1. ZrMnO₄ (P2₁/c), under 3 GPa: PBEsol volume 11 Å3/atom
2. CdScAu (P-62m): HSE06 volume 20 Å3/atom
3. ordered Hg₀.₂Cd₀.₈S₀.₂Se₀.₈ (R3m): HSE06 volume 28 Å3/atom
4. TiRh (P4/mmm), +1% biaxial strain parallel to (001): r²SCAN-L volume 15 Å3/atom [experiment: unstrained TiRh (P4/mmm): volume = 14.95 Å³/atom (diffraction)]
5. α-AlH₃, under 10 GPa: r2SCAN volume 7 Å3/atom [experiment: AlH3 (Pnnm) at ambient pressure: volume = 9.52 Å³/atom (293 K, diffraction)]
6. In₆O₃N₂ (C2/m): HSE06 volume 15 Å3/atom
7. CHF₃ (P6₃), under 3 GPa: optPBE-vdW volume 10 Å3/atom
8. ZnGaNO (Pca21), +3% uniaxial strain along [100]: r2SCAN volume 12 Å3/atom
9. Co2Pt7 (P-31m): r²SCAN+rVV10 volume 14 Å3/atom
10. Lu₂NiIrAl₄ (Amm2): PBEsol volume 17 Å3/atom
11. MnPdNi (C2/m), under 7.5 GPa: PBEsol volume 12 Å3/atom
12. GaAlBSb₃ (Cm): SevenNet-0 (machine-learned potential) volume 25 Å3/atom
13. Co₄P₆N₁₂S (I4̄3m): r2SCAN (remark: not the ground state) volume 12 Å3/atom
14. NiMoH6 (R-3m): SOGGA volume 6 Å3/atom
15. HgSc₂Zr (P4/mmm): SevenNet-l3i5 (machine-learned potential) volume 23 Å3/atom
16. C₄H₉PO₄S (Pc), +2% uniaxial strain parallel to [001]: rVV10 volume 11 Å3/atom
17. SiGeC2 (P3m1): PBEsol volume 11 Å3/atom
18. HfTeHI (R3m): HSE06+D3 volume 22 Å3/atom
19. HfPd (P4/nmm), -1.5% biaxial strain parallel to (110): PBEsol volume 17 Å3/atom
20. Au₂AgSn (P4/mmm): TM volume 19 Å3/atom
21. Ba3SrMn2O6 (C2): PBEsol volume 16 Å3/atom
22. AgMn₂GaTe₄ (I4̄2m): PBEsol (remark: not the ground state) volume 30 Å3/atom
23. C₆N₆O₃ (P2₁/c), under 2 GPa: HSE06+D3(BJ) volume 12 Å3/atom [experiment: C6N6O3 (P21/c) at ambient pressure: volume = 13.90 Å³/atom (293 K, diffraction)]
24. Fe₈Co₃Pt₂Ni₃ (Amm2): EAM (force field) volume 12 Å3/atom
25. MnF2 (P4/nbm): PBEsol volume 12 Å3/atom [experiment: MnF2 (P42/mnm): volume = 13.10 Å³/atom (diffraction)]
26. Pb₃GeSe₄ (C2/m): r²SCAN+rVV10 volume 30 Å3/atom
27. Sc₄Pt₃Zn (P4/mmm), -1.6% biaxial strain parallel to (001): PBEsol volume 17 Å3/atom
28. Co3Si (P63/mmc), +1.5% uniaxial strain along [1-100]: MACE-MPA-0 (machine-learned potential) volume 11 Å3/atom
29. LiSmPd₂P₂ (P3̄m1), -1.2% uniaxial strain parallel to [11̄00]: CHGNet 0.3.0 (machine-learned potential) volume 17 Å3/atom
30. SmRhP (I4₁md): PET-OMat-S (machine-learned potential) volume 20 Å3/atom
31. CdHg4Se2Te3 (C2/m), at 1.5 GPa: PBEsol volume 25 Å3/atom
32. Ni3Sb (P63/mmc), at 10 GPa: PET-OMat-S (machine-learned potential) volume 12 Å3/atom [experiment: Ni3Sb (Pmmn) at ambient pressure: volume = 13.02 Å³/atom (diffraction)]